{"formula": "ordered Cd0.75Zn0.25Te0.5Se0.5", "sg": "Amm2", "case": "under uniaxial strain of -2.4% in the [001] direction", "xc": "DFT-PBEsol", "calculated band-gap energy [eV]": 0.4}
{"formula": "ordered InBr0.25Cl0.25I0.5", "sg": "Cm", "xc": "WC", "calculated band-gap energy [eV]": 0.9}
{"formula": "SnSSe", "case": "2D form, same cell size and shape as PtSSe", "xc": "HSEsol", "calculated band-gap energy [eV]": 1.5}
{"formula": "Ruddlesden-Popper Sr3Mo2O7", "sg": "I4/mmm", "xc": "AM05+U", "calculated band-gap energy [eV]": 0.0}
{"formula": "ZrTiS2Se2", "sg": "P3m1", "case": "-1% biaxial strain in the (0001) plane", "xc": "hybrid DFT (HSE06)", "remark": "doubtful: the step to a band edge, which was taken from another method's bands, may not hold here", "calculated band-gap energy [eV]": 0.3}
{"formula": "FeMnB8", "sg": "P2/m", "case": "under uniaxial strain of -3% in the [001] direction", "xc": "DFT-PBE", "calculated band-gap energy [eV]": 0.0}
{"formula": "AlGa2PAs2", "sg": "Imm2", "xc": "HSE06@PBE", "calculated band-gap energy [eV]": 2.1}
{"formula": "Tl4O3", "case": "2D form, in-plane εxx = εyy = -2%", "xc": "HSE06@PBE", "calculated band-gap energy [eV]": 1.4}
{"formula": "M'-YTaO4", "sg": "P2/c", "case": "-2.25% biaxial strain in the (001) plane", "xc": "hybrid DFT (HSE06)", "calculated band-gap energy [eV]": 5.6, "experiment": "YTaO4 (P2/c): optical gap 5.1 eV (at an unstated temperature, from absorption and luminescence, on a powder)"}
{"formula": "CrWSe6", "sg": "P4/mmm", "xc": "SCAN", "calculated band-gap energy [eV]": 0.0}
{"formula": "FeLiP", "sg": "P4/nmm", "case": "uniaxial ε_[001] = +3%, ε⊥ = 0", "xc": "rSCAN", "calculated band-gap energy [eV]": 0.0}
{"formula": "α-quartz GeO2", "xc": "PBEsol0", "calculated band-gap energy [eV]": 5.7, "experiment": "band gap 6.6 eV (hexagonal, quartz type)"}
{"formula": "ordered CdS0.5Se0.5", "sg": "R3m", "case": "+3% (0001) biaxial strain, out-of-plane dimension fixed", "xc": "HSE06@PBE", "calculated band-gap energy [eV]": 1.4}
{"formula": "hexagonal GeSb4Te7", "case": "-2.4% equibiaxial strain in (0001)", "xc": "HSE06@PBE", "remark": "doubtful: the step to a band edge, which was taken from another method's bands, may not hold here", "calculated band-gap energy [eV]": 0.4, "experiment": "GeSb4Te7 (amorphous): optical gap 0.5 eV (film, optical transmission)"}
{"formula": "Ta2O5", "sg": "Pmm2", "case": "under uniaxial strain of -1.2% in the [010] direction", "xc": "DFT-PBE", "calculated band-gap energy [eV]": 2.1, "experiment": "unstrained Ta2O5 (phase not stated): band gap 4.0 eV"}
{"formula": "RbO4I", "sg": "F-43m", "case": "at 6 GPa", "xc": "PBE0", "calculated band-gap energy [eV]": 4.2}